DFT results

optB86b-vdW run on Sr4SbCl5 [Immm, no. 71], on the lattice of Ba4SbCl5 finished: computed band gap E_g = 1.45 eV
HSE06 run on Rb3CsSe2 [P-4m2, no. 115] finished: computed band gap E_g = 2.56 eV
r2SCAN run on Mg2Cd3S5 [R3m], +1.5% biaxial strain in the (0001) plane finished: computed band gap E_g = 2.14 eV
MGGAC run on BaTeO3 (barium tellurite) [P21/m, no. 11] finished: computed band gap E_g = 3.29 eV [experiment: optical gap = 3.8 eV (from a Tauc plot for direct transitions, at an unstated temperature, by diffuse reflectance, on a powder)]
HSE06 run on CdZn2PbSe2Te2 [Cm, no. 8] finished: computed band gap E_g = 1.57 eV
PBEsol run on Al3P2As [Pmn21, no. 31] finished: computed band gap E_g = 1.16 eV
HSE06 run on WTe2 (tungsten ditelluride) [R3m, no. 160] finished: computed band gap E_g = 1.39 eV [experiment: WTe2 (1T' monolayer, Pmn21): band gap = 0.06 eV (monolayer, film, doped, ARPES)]
PBEsol+DMFT run on CuSiSO2 [Pmc21, no. 26], at 2 GPa finished: computed band gap E_g = 0.00 eV
evGW0@PBEsol run on C2H3AgClN [P21/m, no. 11] finished: computed band gap E_g = 5.86 eV
r2SCAN run on Y2AgAu [Fm-3m] finished: computed band gap E_g = 0.00 eV
HSE06+D3(BJ) run on SbI3Br2Cl6 [P-1, no. 2], at 3 GPa finished: computed band gap E_g = 2.01 eV
HSE03 run on SrCu2O2 [I41/amd], +2% uniaxial strain along [001] finished: computed band gap E_g = 2.94 eV [experiment: unstrained SrCu2O2 (I41/amd): band gap = 3.3 eV (298 K)]
HSEsol run on rocksalt zirconium nitride, +3% biaxial strain in the (111) plane, other dimensions held finished: computed band gap E_g = 0.00 eV [experiment: unstrained ZrN (Fm-3m): band gap = 0 eV (a metal, no gap)]
HSE12 run on CuAu-I-type platinum manganese finished: computed band gap E_g = 0.00 eV [experiment: band gap = 0 eV (metallic, no gap)]
LDA run on Zn2FeY3 [P4/mmm, no. 123] finished: computed band gap E_g = 0.00 eV
HSE06 run on GaCoBa2 [R3m, no. 160], +1% uniaxial strain along [11-20] finished: computed band gap E_g = 0.00 eV
HSE06 run on ZrAlN2 [I41/amd] finished: computed band gap E_g = 0.00 eV
HISS run on α-yttrium trialuminide finished: computed band gap E_g = 0.00 eV
HSE06 run on PbGa2Mg4Ba [P4/mmm, no. 123] finished: computed band gap E_g = 0.00 eV
r2SCANh run on Al2NP [Pmn21, no. 31], -2% biaxial strain in the (001) plane finished: computed band gap E_g = 1.11 eV
HSE06 run on Ba3GaO5 [I4/mcm] finished: computed band gap E_g = 0.00 eV
r2SCAN run on HgN2 [C2/m, no. 12] (remark: doubtful: two programs disagree under PBEsol) finished: computed band gap E_g = 1.39 eV
HSE06 run on MoO3 (molybdenum trioxide) [P-421m, no. 113] finished: computed band gap E_g = 2.49 eV [experiment: MoO3 (Pnma): band gap = 2.8 eV (powder, diffuse reflectance)]
GW (G0W0 from r2SCAN) run on SnZrF6 [R-3] finished: computed band gap E_g = 7.40 eV
r2SCAN run on WHfC [P31m, no. 157] finished: computed band gap E_g = 0.00 eV
HSEsol+SOC run on Hg7S2Se3Te2 [R3m, no. 160] (remark: doubtful: so small a gap may close between the k-points) finished: computed band gap E_g = 0.05 eV
HISS+SOC run on BiCa2Br [R-3m, no. 166] finished: computed band gap E_g = 0.70 eV
LDA (VWN) run on Au4LaSb [F-43m, no. 216] finished: computed band gap E_g = 0.00 eV
SOGGA11 run on Pd2GeSb [Pmc21], on the lattice of Rh2GeSb finished: computed band gap E_g = 0.00 eV
HSE06 run on Sn2AgCuSc2S6 [Cm, no. 8] finished: computed band gap E_g = 1.46 eV
GW (G0W0 from r2SCAN) run on CuK2F2Br2 [C2/m, no. 12] finished: computed band gap E_g = 3.62 eV
LDA run on Zn7CdS6Se2 [P3m1, no. 156] finished: computed band gap E_g = 1.16 eV